DFT results

Within DFT (r2SCAN), Hf2RePt (space group Cmmm) is found to have a bulk modulus of 206 GPa.
PbLi2Na2Sb2 (space group No. 166) was studied in DFT (PBEsol), where its bulk modulus equals 29 GPa.
Within PET-OMat-S (machine-learned potential), ordered Mg0.25Cd0.25Hg0.5Se (space group No. 2) (remark: doubtful: it relaxed to a cell whose proportions differ from the given one's by over 8%) is found to have a bulk modulus of 11 GPa.
Within DFT (PBEsol), Fe4Si3Ge (space group Im-3m) is found to have a bulk modulus of 244 GPa.
zinc blende beryllium telluride was studied in MACE-MPA-0 (machine-learned potential), where its bulk modulus equals 66 GPa. Measurements on BeTe (F-43m) find a bulk modulus of 66.8 GPa (zinc blende (B3), powder, 300 K).
IrSrBN (space group No. 129) was studied in DFT (PBEsol), where its bulk modulus equals 149 GPa.
NiPtFeMo (space group No. 119) was studied in MACE-MPA-0 (machine-learned potential), where its bulk modulus equals 238 GPa.
Within hybrid DFT (HSE06), ZrIr2Ni (space group P4/mmm) is found to have a bulk modulus of 258 GPa.
Within SevenNet-0 (machine-learned potential), ZrGe2O6 (space group No. 162) is found to have a bulk modulus of 201 GPa.
Within SevenNet-0 (machine-learned potential), Ir2O2F3 (space group No. 15) is found to have a bulk modulus of 102 GPa.
Within vdW-DF, ScNa2SbSe4 (space group No. 10) is found to have a bulk modulus of 38 GPa.
Mn2IrO4 (space group Cmmm) was studied in SevenNet-0 (machine-learned potential), where its bulk modulus equals 89 GPa.
Within HSEsol, C40 tantalum disilicide is found to have a bulk modulus of 210 GPa. Experimentally, TaSi2 (P6422) has a bulk modulus of 192.5 GPa (295 K, resonant ultrasound spectroscopy).
MgCd2Zn2S5 (space group Cm) was studied in PET-MAD-S 1.6 (machine-learned potential), where its bulk modulus equals 65 GPa.
AlPd2S3 (space group No. 8) was studied in PET-MAD-S 1.6 (machine-learned potential), where its bulk modulus equals 81 GPa.
Within SevenNet-0 (machine-learned potential), Cu4Mn3Ge2 (space group No. 189) is found to have a bulk modulus of 90 GPa.
Within SevenNet-0 (machine-learned potential), Nb2Ta2CN3 (space group No. 164) is found to have a bulk modulus of 284 GPa.
ordered InP0.5As0.25Sb0.25 (space group No. 38) was studied in SevenNet-l3i5 (machine-learned potential), where its bulk modulus equals 46 GPa.
Within MACE-MPA-0 (machine-learned potential), CuSc4Mg3 (space group No. 123) is found to have a bulk modulus of 52 GPa.
Within PET-OMAD-S (machine-learned potential), ordered HgSi0.75Ge0.25S (space group No. 8) is found to have a bulk modulus of 26 GPa.
GeC3 (space group No. 115) was studied in PET-OMAD-S (machine-learned potential), where its bulk modulus equals 263 GPa.
Sr3NBi (space group No. 221) was studied in PET-MAD-S 1.6 (machine-learned potential), where its bulk modulus equals 45 GPa.
Within PET-MAD-S 1.6 (machine-learned potential), Al4B4P2Sb5As (space group No. 1) is found to have a bulk modulus of 73 GPa.
SnCu3Sb (space group No. 11) was studied in PET-OMat-S (machine-learned potential), where its bulk modulus equals 84 GPa.
Al3CaGe (space group No. 1) was studied in PET-OMAD-S (machine-learned potential), where its bulk modulus equals 58 GPa.
BaSrUCoO6 (space group F-43m) was studied in MACE-MPA-0 (machine-learned potential), where its bulk modulus equals 104 GPa.
ordered PbSr0.5Ca0.5Te2 (space group No. 10) was studied in MACE-MPA-0 (machine-learned potential), where its bulk modulus equals 36 GPa.
Within PET-OMat-S (machine-learned potential), Tl3AlNi6Y2 (space group No. 12) is found to have a bulk modulus of 105 GPa.
tungsten sulfoselenide (WSeS) (space group No. 8) was studied in rev-vdW-DF2, where its bulk modulus equals 53 GPa.
Within DFT (PBEsol), FePtNi2 (space group I4/mmm) is found to have a bulk modulus of 232 GPa.
Within PET-OMat-S (machine-learned potential), CoY6Sb2 (space group No. 189) is found to have a bulk modulus of 58 GPa.
ordered MgSe0.5S0.5 (space group No. 115) was studied in hybrid DFT (HSE06) (remark: doubtful: the differences between the cells may be largely numerical noise or rounding), where its bulk modulus equals 52 GPa.